(001)-oriented ordered NiGe0.5Si0.5 surface (space group P21/m, no. 11), film thickness 5.8 Å
functional: DFT-PBE
workfunction: 4.34 eV

(100)-oriented TaVN2 surface (space group Imm2, no. 44), film thickness 4.3 Å
functional: DFT-PBEsol
workfunction: 4.03 eV

(010)-oriented Ag2Ni3Sn2 surface (space group Cm, no. 8), film thickness 6.0 Å
functional: DFT-r2SCAN
workfunction: 4.45 eV

Ag3Au, (111) film, about 7 Å thick, with Mg for the outermost Ag
functional: DFT-PBEsol
workfunction: 4.06 eV

(11-20)-oriented ordered Zr0.5Ti0.5N surface (space group P-6m2, no. 187), film thickness 6.1 Å
functional: DFT-PBEsol
workfunction: 3.58 eV

(11-20)-oriented delta′-niobium nitride surface (space group P63/mmc, no. 194), film thickness 6.0 Å
functional: r2SCAN+D3(BJ)
workfunction: 3.78 eV
measured: NbN (phase not stated): work function = 3.92 eV

TaC (tantalum carbide), film, in (110) orientation,, film thickness ~8 Å
functional: PW91
workfunction: 4.21 eV

(11-20)-oriented Ti2CN surface (space group R-3m, no. 166), film thickness 6.1 Å
functional: DFT-PBE
workfunction: 3.68 eV

(100)-oriented MnFeB2 surface (space group Pmn21, no. 31), film thickness 7.4 Å
functional: DFT-PBEsol
workfunction: 4.84 eV

L10 PdAu (space group P4/mmm), (110) surface, 6.0 Å film
functional: DFT-PBEsol
workfunction: 5.46 eV

(110)-oriented TiRuAgAl surface (space group F-43m, no. 216), film thickness 4.4 Å
functional: DFT-PBE
workfunction: 4.28 eV

(100)-oriented CaFeCoAs2 surface (space group I-4m2, no. 119), film thickness 5.8 Å
functional: PW91
remark: doubtful: the cell's symmetry or starting geometry may have kept it from a lower structure
workfunction: 3.98 eV

VTeSe (space group P3m1, no. 156), two-dimensional (2D) nanosheet, 2 layers thick
functional: PBE+D3(BJ)
remark: doubtful
workfunction: 5.00 eV

CoPdNi, film, in (11-20) orientation,, film thickness ~8 Å
functional: PW91
workfunction: 4.25 eV

Ag2CuSn (space group P21/m), (010) surface, 4.5 Å film
functional: DFT-PBE
workfunction: 4.40 eV

Al (aluminum), (110) slab, film thickness 4.3 Å
functional: DFT-PBEsol
workfunction: 4.28 eV
measured: work function = 4.3 eV (fcc, (110) face, ultraviolet photoemission)

(100)-oriented ordered PtGe0.5Si0.5 surface (space group Pmma, no. 51), film thickness 7.3 Å
functional: DFT-PBEsol
workfunction: 5.01 eV

(100)-oriented NiZnAl4 surface (space group I422, no. 97), film thickness 6.0 Å
functional: DFT (LDA)
workfunction: 4.39 eV

Heusler MnNi2Sn (space group Fm-3m), (110) surface, 8.4 Å film
functional: DFT-PBE
workfunction: 4.40 eV

HfZrN2 (space group P-6m2), (11-20) surface, 4.8 Å film
functional: DFT-r2SCAN
workfunction: 3.79 eV

Li (space group Fm-3m), (001) surface, 19.4 Å film
functional: DFT-PBEsol
workfunction: 3.13 eV
measured: Li (Im-3m): work function = 2.93 eV

(11-20)-oriented Ga2AlSb3 surface (space group P3m1, no. 156), film thickness 6.5 Å
functional: PBEsol+D3(BJ)
workfunction: 4.60 eV

Pd2BC2 (space group I4/mmm), (110) surface, 4.1 Å film
functional: DFT-PBE
workfunction: 4.86 eV

ScSbSeTe2, neutral antisite Se on the Sb sublattice in a sheet, 35-atom supercell
functional: optB88-vdW
remark: doubtful
workfunction: 5.82 eV